Calculated properties

D022 TiAl$_{3}$, vanadium at the Al position (site 2 of 2), 1 out of 27 by DFT-r2SCAN → DOS within ~0.4 eV of E$_{F}$ 0.479 states/eV per atom
intermetallic TaPt$_{5}$, (110) surface slab, approximately 14 Å thick, {311} in cubic notation, with palladium replacing the outermost platinum by HISS → work function φ 4.85 eV
InSnSb (indium tin antimonide) (P3m1), (11$\bar{2}$0) surface plane, slab thickness = 8.6 Å by HISS+SOC → work function φ 4.30 eV
CaPt$_{7}$Sb$_{2}$P$_{2}$ (I4/mmm), neutral Sb on the Pt site (SbPt) (6-fold site), simulation box of 24 atoms by BLYP (remark: doubtful: the average over energy may be far from the value at the Fermi level itself, and can even change the other way) → DOS within ~0.4 eV of E$_{F}$ 0.361 states/eV per atom
SnTiNb$_{2}$S$_{8}$ (tin titanium niobium sulfide) (Cm), atomically thin sheet, 2-layer by r2SCAN+D3(BJ) → nearest-neighbor distance averaged over all atoms 2.459 Å, vertical height h between the lowest and highest atoms 8.887 Å, mean layer spacing 5.813 Å
intermetallic Y$_{2}$FeGa$_{6}$, (111) surface slab, about 15 Å thick, orientation given in the ordered crystal's axes, with aluminum in place of the outermost gallium by SOGGA → DOS within ~0.2 eV of E$_{F}$ 0.502 states/eV per atom, spin polarization near the Fermi level -25.75 %, largest local magnetic moment (spin contribution) 1.803 Bohr magnetons
Hf8AlGa3S2 (P1) by PET-OMAD-S (machine-learned potential) → shear sound speed (polycrystalline) 2.367 km/s, elastic Debye temperature θ$_{D}$ 297.1 K
Ti$_{6}$Ga$_{2}$N (titanium gallium nitride) (P4/mmm) by DFT-PBEsol → DOS within ~0.4 eV of E$_{F}$ 1.061 states/eV per atom
YWN$_{3}$ (yttrium tungsten nitride) (Pmc2$_{1}$), (0 1 0) surface plane, slab thickness = 17.7 Å by TASK → computed bandgap energy 2.14 eV
intermetallic MnFe$_{3}$Ni$_{8}$ (F222), neutral Fe vacancy (VFe) (next to 2 Mn and 10 Ni), simulation box of 36 atoms by DFT-PBEsol → average displacement of first-nearest-neighbor atoms away from the defect site -0.026 Å, maximum displacement of a host atom from its unrelaxed position 0.165 Å
RaSrBr$_{4}$ (radium strontium bromide) (R$\bar{3}$m), neutral Sr vacancy (VSr), simulation box of 24 atoms by DFT-HSE06 (remark: doubtful: a hybrid seldom loses a moment, so this one has probably kept a false state from its start) → computed max. energy gap near E$_{F}$ 5.016 eV, total spin magnetic moment of the cell 0.000 Bohr magnetons, largest local magnetic moment (spin contribution) 0.000 Bohr magnetons
VMoF$_{6}$ (vanadium molybdenum fluoride) (R$\bar{3}$) by PBEsol+U (remark: doubtful) → computed max. energy gap near E$_{F}$ 0.788 eV
HfS2TaTe2 (P3m1), S-site Sb (next to 3 Ta), 1 in 8 by r2SCAN+rVV10 → DOS within ~0.4 eV of E$_{F}$ 0.399 states/eV per atom
Pt$_{2}$PdTe$_{6}$ (platinum palladium telluride) (P$\bar{3}$1m), (10$\bar{1}$0) surface plane, slab thickness = 12.1 Å by TM → work function φ 4.79 eV
Hf$_{2}$AlN MAX phase, neutral H at an interstitial site (H$_{\mathrm{i}}$), simulation box of 32 atoms by DFT-PBEsol → DOS within ~0.4 eV of E$_{F}$ 0.331 states/eV per atom
Ag$_{2}$GeS$_{3}$ (Cc) by DFT-HSE06 → computed bandgap energy 1.65 eV [measured: Ag2GeS3 (Cmc21): optical gap 2.04 eV (extrapolated as for an indirect gap, at an unstated temperature, by diffuse reflectance, on a polycrystalline sample)]